First-principles data

According to LDA, cubic AgInFe4O8 (F-43m, #216) (remark: not the ground state; doubtful) has a net spin moment of 1.14 μB/atom.

According to PBE, hexagonal CoPd (P-6m2, #187) (lattice parameters set to CoFe values) has a net spin moment of 1.02 μB/atom. In experiments on unstrained CoPd (alloy, Fm-3m), the saturation moment per atom is 1.165 μB (magnetic induction).

At the PBE+U level, orthorhombic Rb2VO3 (Cmce, #64) shows a net spin moment of 0.00 μB/atom.

According to LDA, hexagonal In2MnFeO6 (P-6m2, #187) has a net spin moment of 0.86 μB/atom.

According to PBEsol, orthorhombic Fe5Ni (Cmmm, #65) has a net spin moment of 2.28 μB/atom.

According to LDA, monoclinic PtFe2 (C2/m, #12) has a net spin moment of 1.90 μB/atom.

At the r²SCAN level, trigonal Ba5Ta2V2O15 (P-3m1, #164) shows a net spin moment of 0.00 μB/atom.

At the PBEsol level, orthorhombic ErScC4 (Pmmm, #47) shows a net spin moment of 0.40 μB/atom.

At the PBEsol level, MnV2O6 (C2/m) (on the lattice of CoV2O6) shows a net spin moment of 0.56 μB/atom.

At the PBE level, Co2Si (Fm-3m) shows a net spin moment of 0.19 μB/atom.

According to SCAN, MnCoSn (P63/mmc) has a net spin moment of 1.47 μB/atom. As measured, it has a saturation moment per atom of 0.7 μB (Ni2In type).

At the PBEsol level, tetragonal TiVO4 (I-4m2, #119) (+1.2% biaxial strain parallel to (110)) shows a net spin moment of 0.16 μB/atom.